When TiW (Cmmm, no. 65) is calculated with DFT-r2SCAN (remark: metallic, and in good metals electrons carry most of the heat), the electronic thermal conductivity at 300 K from the Wiedemann–Franz law (PBEsol) is 38 W/mK, the Pugh ratio (K/G) is 3.63, the longitudinal wave speed c_L is 4.76 km/s, the shear wave velocity is 2.14 km/s, the average speed of sound is 2.41 km/s, the Θ_D is 285 K and the κ_min is 0.79 W/mK.

We ran DFT-r2SCAN on LaNi2Si2 (I4/mmm, no. 139) (remark: metallic, and in good metals electrons carry most of the heat) and found that its electronic thermal conductivity from the Wiedemann–Franz law at 300 K is 28 W/mK, its Pugh ratio (K/G) is 1.94, its longitudinal wave speed c_L is 5.74 km/s, its shear wave velocity is 3.17 km/s, its average speed of sound is 3.53 km/s, its Θ_D is 415 K and its κ_min is 1.0 W/mK.

When PdAl2 (Fm-3m, no. 225) is calculated with DFT-r2SCAN (remark: metallic, and in good metals electrons carry most of the heat), the electronic thermal conductivity from the Wiedemann–Franz law at 300 K is 120 W/mK, the Pugh ratio (K/G) is 3.20, the longitudinal wave speed c_L is 5.75 km/s, the shear wave velocity is 2.70 km/s, the average speed of sound is 3.04 km/s, the Θ_D is 351 K and the κ_min is 0.93 W/mK.

We ran DFT-r2SCAN on palladium triphosphide (PdP3) (Im-3, no. 204) (remark: metallic, and in good metals electrons carry most of the heat) and found that its electronic thermal conductivity from the Wiedemann–Franz law at 300 K is 7.9 W/mK, its Pugh ratio (K/G) is 1.97, its longitudinal wave speed c_L is 6.32 km/s, its shear wave velocity is 3.47 km/s, its average speed of sound is 3.87 km/s, its Θ_D is 447 K and its κ_min is 1.1 W/mK.

We ran DFT-r2SCAN on Sr3Ta4O12 (Im-3, no. 204) (remark: metallic, and in good metals electrons carry most of the heat) and found that its electronic thermal conductivity from the Wiedemann–Franz law at 300 K is 52 W/mK, its Pugh ratio (K/G) is 1.73, its longitudinal wave speed c_L is 6.67 km/s, its shear wave velocity is 3.81 km/s, its average speed of sound is 4.23 km/s, its Θ_D is 530 K and its κ_min is 1.4 W/mK.

We ran DFT-r2SCAN on CaLaSi2 (Cmcm, no. 63) (remark: metallic, and in good metals electrons carry most of the heat) and found that its electronic thermal conductivity from the Wiedemann–Franz law at 300 K is 15 W/mK, its Pugh ratio (K/G) is 1.37, its longitudinal wave speed c_L is 5.36 km/s, its shear wave velocity is 3.26 km/s, its average speed of sound is 3.60 km/s, its Θ_D is 367 K and its κ_min is 0.78 W/mK.

When Ti4WZn3 (P4/mmm) is calculated with DFT-r2SCAN (remark: metallic, and in good metals electrons carry most of the heat), the electronic thermal conductivity from the Wiedemann–Franz law at 300 K is 19 W/mK, the Pugh ratio (K/G) is 2.13, the longitudinal wave speed c_L is 5.29 km/s, the shear wave velocity is 2.84 km/s, the average speed of sound is 3.17 km/s, the Θ_D is 378 K and the κ_min is 0.98 W/mK.

We ran DFT-r2SCAN on D023 HfAl3 (I4/mmm) (remark: metallic, and in good metals electrons carry most of the heat) and found that its electronic thermal conductivity from the Wiedemann–Franz law at 300 K is 66 W/mK, its Pugh ratio (K/G) is 1.26, its longitudinal wave speed c_L is 6.06 km/s, its shear wave velocity is 3.76 km/s, its average speed of sound is 4.15 km/s, its Θ_D is 482 K and its κ_min is 1.1 W/mK.

When Y3Ag2Au (P-3m1, no. 164) is calculated with DFT-r2SCAN (remark: metallic, and in good metals electrons carry most of the heat), the electronic thermal conductivity from the Wiedemann–Franz law at 300 K is 28 W/mK, the Pugh ratio (K/G) is 2.60, the longitudinal wave speed c_L is 3.89 km/s, the shear wave velocity is 1.96 km/s, the average speed of sound is 2.20 km/s, the Θ_D is 229 K and the κ_min is 0.53 W/mK.

We ran DFT-r2SCAN on HfZr3 (Pmm2) (remark: metallic, and in good metals electrons carry most of the heat) and found that its electronic thermal conductivity from the Wiedemann–Franz law at 300 K is 18 W/mK, its Pugh ratio (K/G) is 2.13, its longitudinal wave speed c_L is 4.46 km/s, its shear wave velocity is 2.40 km/s, its average speed of sound is 2.67 km/s, its Θ_D is 279 K and its κ_min is 0.63 W/mK.

We ran DFT-r2SCAN on B2 ruthenium monoaluminide (remark: metallic, and in good metals electrons carry most of the heat) and found that its electronic thermal conductivity from the Wiedemann–Franz law at 300 K is 110 W/mK, its Pugh ratio (K/G) is 1.91, its longitudinal wave speed c_L is 6.86 km/s, its shear wave velocity is 3.81 km/s, its average speed of sound is 4.24 km/s, its Θ_D is 533 K and its κ_min is 1.4 W/mK.

We ran DFT-r2SCAN on Nb3Rh2Pt (P4/mmm, no. 123) (remark: metallic, and in good metals electrons carry most of the heat) and found that its electronic thermal conductivity at 300 K from the Wiedemann–Franz law (PBEsol) is 41 W/mK, its Pugh ratio (K/G) is 2.67, its longitudinal wave speed c_L is 5.51 km/s, its shear wave velocity is 2.76 km/s, its average speed of sound is 3.09 km/s, its Θ_D is 367 K and its κ_min is 0.97 W/mK.

We ran DFT-r2SCAN on Nb4ZnC2P (P-6m2, no. 187) (remark: metallic, and in good metals electrons carry most of the heat) and found that its electronic thermal conductivity from the Wiedemann–Franz law at 300 K is 23 W/mK, its Pugh ratio (K/G) is 1.52, its longitudinal wave speed c_L is 6.97 km/s, its shear wave velocity is 4.12 km/s, its average speed of sound is 4.57 km/s, its Θ_D is 563 K and its κ_min is 1.4 W/mK.

We ran DFT-r2SCAN on Ca3Rh2Ga3 (Pnma) (remark: metallic, and in good metals electrons carry most of the heat) and found that its electronic thermal conductivity at 300 K from the Wiedemann–Franz law (PBEsol) is 5.5 W/mK, its Pugh ratio (K/G) is 2.85, its longitudinal wave speed c_L is 4.34 km/s, its shear wave velocity is 2.12 km/s, its average speed of sound is 2.38 km/s, its Θ_D is 254 K and its κ_min is 0.61 W/mK.

When ThSi2-type yttrium disilicide is calculated with DFT-r2SCAN (remark: metallic, and in good metals electrons carry most of the heat), the electronic thermal conductivity at 300 K from the Wiedemann–Franz law (PBEsol) is 27 W/mK, the Pugh ratio (K/G) is 4.63, the longitudinal wave speed c_L is 5.33 km/s, the shear wave velocity is 2.18 km/s, the average speed of sound is 2.47 km/s, the Θ_D is 275 K and the κ_min is 0.75 W/mK.

When Mo2RhPt (Pmm2, no. 25) is calculated with DFT-r2SCAN (remark: metallic, and in good metals electrons carry most of the heat), the electronic thermal conductivity from the Wiedemann–Franz law at 300 K is 63 W/mK, the Pugh ratio (K/G) is 1.83, the longitudinal wave speed c_L is 6.08 km/s, the shear wave velocity is 3.42 km/s, the average speed of sound is 3.80 km/s, the Θ_D is 461 K and the κ_min is 1.2 W/mK.

When Ba3CaAu (Pm-3m, no. 221) is calculated with DFT-r2SCAN (remark: metallic, and in good metals electrons carry most of the heat), the electronic thermal conductivity from the Wiedemann–Franz law at 300 K is 17 W/mK, the Pugh ratio (K/G) is 1.93, the longitudinal wave speed c_L is 2.66 km/s, the shear wave velocity is 1.47 km/s, the average speed of sound is 1.64 km/s, the Θ_D is 129 K and the κ_min is 0.22 W/mK.

When ZrSe (P63/mmc) is calculated with DFT-r2SCAN (remark: metallic, and in good metals electrons carry most of the heat), the electronic thermal conductivity at 300 K from the Wiedemann–Franz law (PBEsol) is 27 W/mK, the Pugh ratio (K/G) is 1.76, the longitudinal wave speed c_L is 5.56 km/s, the shear wave velocity is 3.16 km/s, the average speed of sound is 3.52 km/s, the Θ_D is 386 K and the κ_min is 0.90 W/mK.

When D011 nickel trialuminide is calculated with DFT-r2SCAN (remark: metallic, and in good metals electrons carry most of the heat), the electronic thermal conductivity from the Wiedemann–Franz law at 300 K is 53 W/mK, the Pugh ratio (K/G) is 1.71, the longitudinal wave speed c_L is 7.44 km/s, the shear wave velocity is 4.26 km/s, the average speed of sound is 4.73 km/s, the Θ_D is 581 K and the κ_min is 1.5 W/mK.

When EuPd2P2 (I4/mmm, no. 139) is calculated with DFT-r2SCAN (remark: metallic, and in good metals electrons carry most of the heat), the electronic thermal conductivity at 300 K from the Wiedemann–Franz law (PBEsol) is 35 W/mK, the Pugh ratio (K/G) is 2.24, the longitudinal wave speed c_L is 4.83 km/s, the shear wave velocity is 2.56 km/s, the average speed of sound is 2.86 km/s, the Θ_D is 330 K and the κ_min is 0.83 W/mK.

When Pd5AgSi (P4/mmm) is calculated with DFT-r2SCAN (remark: metallic, and in good metals electrons carry most of the heat), the electronic thermal conductivity from the Wiedemann–Franz law at 300 K is 130 W/mK, the Pugh ratio (K/G) is 3.18, the longitudinal wave speed c_L is 4.74 km/s, the shear wave velocity is 2.23 km/s, the average speed of sound is 2.51 km/s, the Θ_D is 301 K and the κ_min is 0.83 W/mK.

We ran DFT-r2SCAN on BaCuGa2 (R-3m, no. 166) (remark: metallic, and in good metals electrons carry most of the heat) and found that its electronic thermal conductivity from the Wiedemann–Franz law at 300 K is 23 W/mK, its Pugh ratio (K/G) is 1.81, its longitudinal wave speed c_L is 3.91 km/s, its shear wave velocity is 2.20 km/s, its average speed of sound is 2.45 km/s, its Θ_D is 254 K and its κ_min is 0.56 W/mK.

When LaRhAl4Si2 (P4/mmm, no. 123) is calculated with DFT-r2SCAN (remark: metallic, and in good metals electrons carry most of the heat), the electronic thermal conductivity from the Wiedemann–Franz law at 300 K is 21 W/mK, the Pugh ratio (K/G) is 1.85, the longitudinal wave speed c_L is 6.27 km/s, the shear wave velocity is 3.51 km/s, the average speed of sound is 3.91 km/s, the Θ_D is 443 K and the κ_min is 1.1 W/mK. In experiments on it, the Debye temperature is 414 K (tetragonal, isostructural to EuRhAl4Si2, single crystal, calorimetric, heat capacity).

We ran DFT-r2SCAN on Sc2CuGa3 (P3m1) (remark: metallic, and in good metals electrons carry most of the heat) and found that its electronic thermal conductivity from the Wiedemann–Franz law at 300 K is 34 W/mK, its Pugh ratio (K/G) is 1.35, its longitudinal wave speed c_L is 5.66 km/s, its shear wave velocity is 3.45 km/s, its average speed of sound is 3.81 km/s, its Θ_D is 440 K and its κ_min is 1.1 W/mK.

When HfNiCuIn (F-43m, no. 216) is calculated with DFT-r2SCAN (remark: metallic, and in good metals electrons carry most of the heat), the electronic thermal conductivity from the Wiedemann–Franz law at 300 K is 32 W/mK, the Pugh ratio (K/G) is 2.48, the longitudinal wave speed c_L is 4.55 km/s, the shear wave velocity is 2.33 km/s, the average speed of sound is 2.61 km/s, the Θ_D is 311 K and the κ_min is 0.82 W/mK.

When Sc4Zn3Al (R-3m) is calculated with DFT-r2SCAN (remark: metallic, and in good metals electrons carry most of the heat), the electronic thermal conductivity from the Wiedemann–Franz law at 300 K is 27 W/mK, the Pugh ratio (K/G) is 1.60, the longitudinal wave speed c_L is 5.79 km/s, the shear wave velocity is 3.38 km/s, the average speed of sound is 3.75 km/s, the Θ_D is 420 K and the κ_min is 0.99 W/mK.

When SmOs4B4 (P42/n) is calculated with DFT-r2SCAN (remark: metallic, and in good metals electrons carry most of the heat), the electronic thermal conductivity from the Wiedemann–Franz law at 300 K is 3.3 W/mK, the Pugh ratio (K/G) is 2.63, the longitudinal wave speed c_L is 5.45 km/s, the shear wave velocity is 2.74 km/s, the average speed of sound is 3.07 km/s, the Θ_D is 392 K and the κ_min is 1.1 W/mK.

When tricopper silicide (Cu3Si) (Pm-3m, no. 221) is calculated with DFT-r2SCAN (remark: metallic, and in good metals electrons carry most of the heat), the electronic thermal conductivity from the Wiedemann–Franz law at 300 K is 140 W/mK, the Pugh ratio (K/G) is 2.46, the longitudinal wave speed c_L is 5.69 km/s, the shear wave velocity is 2.92 km/s, the average speed of sound is 3.27 km/s, the Θ_D is 430 K and the κ_min is 1.2 W/mK.

We ran DFT-r2SCAN on Ti2PtAl3 (Cmmm, no. 65) (remark: metallic, and in good metals electrons carry most of the heat) and found that its electronic thermal conductivity from the Wiedemann–Franz law at 300 K is 29 W/mK, its Pugh ratio (K/G) is 1.73, its longitudinal wave speed c_L is 6.17 km/s, its shear wave velocity is 3.53 km/s, its average speed of sound is 3.92 km/s, its Θ_D is 469 K and its κ_min is 1.2 W/mK.

When Sr2Sn2AsP (P4mm, no. 99) is calculated with r2SCAN+rVV10 (remark: metallic, and in good metals electrons carry most of the heat), the Wiedemann–Franz estimate of the electron thermal conductivity in r2SCAN at 300 K is 14 W/mK, the Pugh ratio (K/G) is 1.77, the longitudinal wave speed c_L is 4.01 km/s, the shear wave velocity is 2.28 km/s, the average speed of sound is 2.53 km/s, the Θ_D is 246 K and the κ_min is 0.50 W/mK.

We ran DFT-r2SCAN on Pt3Zn5 (Cmmm) (remark: metallic, and in good metals electrons carry most of the heat) and found that its electronic thermal conductivity from the Wiedemann–Franz law at 300 K is 69 W/mK, its Pugh ratio (K/G) is 2.99, its longitudinal wave speed c_L is 4.28 km/s, its shear wave velocity is 2.06 km/s, its average speed of sound is 2.32 km/s, its Θ_D is 285 K and its κ_min is 0.80 W/mK.

We ran DFT-r2SCAN on Fe15Pd (Pm-3m, no. 221) (remark: metallic, and in good metals electrons carry most of the heat) and found that its electronic thermal conductivity at 300 K from the Wiedemann–Franz law (PBEsol) is 61 W/mK, its Pugh ratio (K/G) is 2.70, its longitudinal wave speed c_L is 5.73 km/s, its shear wave velocity is 2.85 km/s, its average speed of sound is 3.20 km/s, its Θ_D is 417 K and its κ_min is 1.2 W/mK.